First-principles data

Cd3Mn [P4/mmm, No. 123]
functional: PET-OMat-S (machine-learned potential)
remark: doubtful: it relaxed to a cell whose proportions differ from the given one's by over 8%
elastic stiffness c44: 53.39 GPa
ω_max(Γ) of the simulation cell: 166.8 1/cm
VRH Poisson's ratio: 0.257

PdSeS [P21/c, No. 14]
functional: optB86b-vdW
remark: doubtful: it includes the strain energy of another functional's geometry
enthalpy of formation: -0.30 eV atom⁻¹

MnCdTe2 [Pm, No. 6]
functional: r2SCAN
cell length a: 7.862 Å
length of lattice vector b: 4.575 Å
unit-cell edge length c: 7.883 Å
ρ_calc: 5.247 g cm⁻³
mean nearest-neighbour distance: 2.762 Å
conventional unit-cell parameter β: 109.4 degrees

orthorhombic Cu3AsS4, +1.6% (001) biaxial strain
functional: r2SCAN
cell length a: 7.489 Å
length of lattice vector b: 6.506 Å
unit-cell edge length c: 6.074 Å
ρ_calc: 4.419 g cm⁻³
mean nearest-neighbour distance: 2.265 Å
minimum first-shell distance around S: 2.245 Å
lab value: Cu3AsS4 (Pmn21): a = 7.413, b = 6.44, c = 6.158 Å (diffraction, on the paper's own axes); unstrained Cu3AsS4 (enargite, Pmn21): density 4.37 g/cm³